[DFT (r2SCAN)] hexagonal vanadium diboride, uniaxially strained by -1.5% along [0001]: a-axis lattice constant = 2.992 Å, lattice parameter c = 2.969 Å, calculated density = 5.235 g/cm^3, avg. NN distance rNN = 1.911 Å, minimum distance from B to its nearest neighbors = 1.727 Å, longest B bond length in the first coordination shell = 1.727 Å; vs measured: unstrained VB2 (P6/mmm): a = 2.99, c = 3.054 Å (polycrystal, X-ray diffraction); unstrained VB2 (hexagonal, P6/mmm): density 5.1 g/cm³ (X-ray)
[GFN1-xTB (tight binding)] monoclinic Al3InP4 (Cm): atomic volume = 22.7 A^3/atom
[GW (G0W0 from HSE06)] rhombohedral TaSe2H (R3m): computed bandgap = 2.69 eV
[PET-OMat-S (machine-learned potential)] Sr4GeS5 (I4), at 2 GPa: frequency of the lowest Γ-point optical mode (negative values denote imaginary frequencies) = 43.09 1/cm